DFT results

intermetallic VPt3 [Pm-3m], under uniaxial strain of -1.5% in the [001] direction | r²SCAN+SOC | magnetic moment: 0.34 μ_B/atom [measured: unstrained VPt3 (Pm-3m): saturation moment per atom = 0.025 μB (4.2 K, high-field magnetization to 150 kOe)]
intermetallic Co2FeAl [Fm-3m], -3.6% axial strain along [001] at fixed cross-section | DFT (PBEsol) | magnetic moment: 1.22 μ_B/atom [measured: unstrained Co2FeAl (L2_1, Fm-3m): saturation moment per atom = 1.32 μB (4 K)]
intermetallic Fe2Co2NiPt3 [Fmmm] | DFT (r2SCAN) | magnetic moment: 1.50 μ_B/atom
manganese gold nitride Mn3AuN [P-4m2] | MS1 | magnetic moment: 0.00 μ_B/atom
intermetallic Co2PdPt5 [I4/mmm], +2.4% axial strain along [001] at fixed cross-section | DFT (PBEsol) | magnetic moment: 0.73 μ_B/atom
manganese aluminum telluride MnAl2Te4 [I-42m], +3.38% shear, axes [001] and [110] | r²SCAN+rVV10 | magnetic moment: 0.00 μ_B/atom
manganese phosphide Mn2P [P4/nmm] | PBEsol+SOC (remark: not the ground state) | magnetic moment: 1.26 μ_B/atom
vanadium lead oxide VPbO2 [R-3m], under uniaxial strain of +3% in the [1-100] direction | DFT (r2SCAN) | magnetic moment: 0.46 μ_B/atom
Fe5Ru [C2/m] | DFT (PBEsol) | magnetic moment: 2.00 μ_B/atom
intermetallic Cu2Co2PtNi [P4/mmm], (001) biaxial strain, ε = +1% | DFT-LDA | magnetic moment: 0.65 μ_B/atom
barium strontium nickel oxide BaSr2NiO4 [C2/c], at p = 7.5 GPa | r²SCAN+rVV10 | magnetic moment: 0.25 μ_B/atom
MnGeO3 [Pmma] | DFT (r2SCAN) (remark: not the ground state) | magnetic moment: 1.00 μ_B/atom
rutile VO2 [P4_2/mnm] | MS2 | magnetic moment: 0.33 μ_B/atom
barium manganese oxide Ba2MnO3 [Immm], fixed Sr2MnO3 cell | hybrid DFT (HSE06) | magnetic moment: 0.53 μ_B/atom
Zr2MnFeRu4 [I4/mmm] | DFT (PBEsol) | magnetic moment: 0.90 μ_B/atom
intermetallic MnReIr10 [C2/m] | HSE12 | magnetic moment: 0.29 μ_B/atom